Simulation summary

According to r2SCANh, rhombohedral Li$_{2}$Mg$_{3}$Si$_{2}$ (space group #160) has a calculated minimum direct energy gap of 1.36 eV, a density of 1.86 g/cm³ and an E$_{hull}$ (compound itself excluded from the hull) of 10 meV atom⁻¹.

According to r2SCANh, orthorhombic Ni$_{3}$O(OH)$_{4}$ (space group #62) has a calculated minimum direct energy gap of 2.50 eV, a density of 3.98 g/cm³ and an E$_{hull}$ (compound itself excluded from the hull) of 42 meV atom⁻¹.

According to HSE, CaGa2S4 (space group P21/c) has a calculated minimum direct energy gap of 4.03 eV, a density of 3.17 g/cm³ and an E$_{hull}$ (compound itself excluded from the hull) of 27 meV atom⁻¹. When CaGa2S4 (orthorhombic, Fddd) is measured, the band gap is 4.2 eV.

According to HSE, CuZn2InSe4 (space group I-42m) has a calculated minimum direct energy gap of 1.44 eV, a calculated energy gap including spin-orbit interaction of 1.34 eV, a density of 5.40 g/cm³ and an E$_{hull}$ (compound itself excluded from the hull) of 4 meV atom⁻¹.

According to HSE, trigonal SrZn$_{2}$P$_{2}$ (space group #164) has a calculated minimum direct energy gap of 1.74 eV, a calculated energy gap including spin-orbit interaction of 1.48 eV, a density of 4.49 g/cm³ and an E$_{hull}$ (compound itself excluded from the hull) of -103 meV atom⁻¹. Experiment gives it a smallest direct gap of 1.89 eV (powder, diffuse reflectance) and a band gap of 1.7 eV (powder, diffuse reflectance).

According to HSE, Mg3CdO4 (space group Cmmm) has a calculated minimum direct energy gap of 4.26 eV, a density of 5.01 g/cm³ and an E$_{hull}$ (compound itself excluded from the hull) of 76 meV atom⁻¹.

At the HSE level, NaGaO2 (space group Pna21) shows a calculated minimum direct energy gap of 4.66 eV and a calculated energy gap including spin-orbit interaction of 4.65 eV.

At the HSE level, orthorhombic MgCrVO$_{4}$ (space group #74) shows a calculated minimum direct energy gap of 2.81 eV, a density of 4.34 g/cm³ and an E$_{hull}$ (compound itself excluded from the hull) of 3 meV atom⁻¹.

At the HSE level, SnH4 (space group C2/c) shows a calculated minimum direct energy gap of 6.35 eV.

At the PBE0 level, SrSiO3 (space group P-1) shows a calculated minimum direct energy gap of 6.93 eV, a calculated energy gap including spin-orbit interaction of 6.93 eV, a density of 3.81 g/cm³ and an E$_{hull}$ (compound itself excluded from the hull) of 20 meV atom⁻¹. Experiment gives SrSiO3 (hexagonal SrSiO3) a density of 3.65 g/cm³ (single crystal).

According to HSE, rhombohedral Ba$_{3}$SeO$_{6}$ (space group #148) has a calculated minimum direct energy gap of 4.67 eV.

According to r²SCAN, rhombohedral BaHf(BO$_{3}$)$_{2}$ (space group #167) has a calculated minimum direct energy gap of 5.40 eV.

According to HSE, tetragonal ordered BeTe$_{0.75}$S$_{0.25}$ (space group #115) has a calculated minimum direct energy gap of 2.46 eV.

At the HSE level, tetragonal NaCu$_{2}$PSe$_{4}$ (space group #121) shows a calculated minimum direct energy gap of 2.12 eV.

According to HSE, Ga4TeSe3 (space group P63mc) has a calculated minimum direct energy gap of 1.44 eV.

According to HSE, TbAlH6 (space group R-3m) (remark: 4f levels left out) has a calculated minimum direct energy gap of 3.79 eV.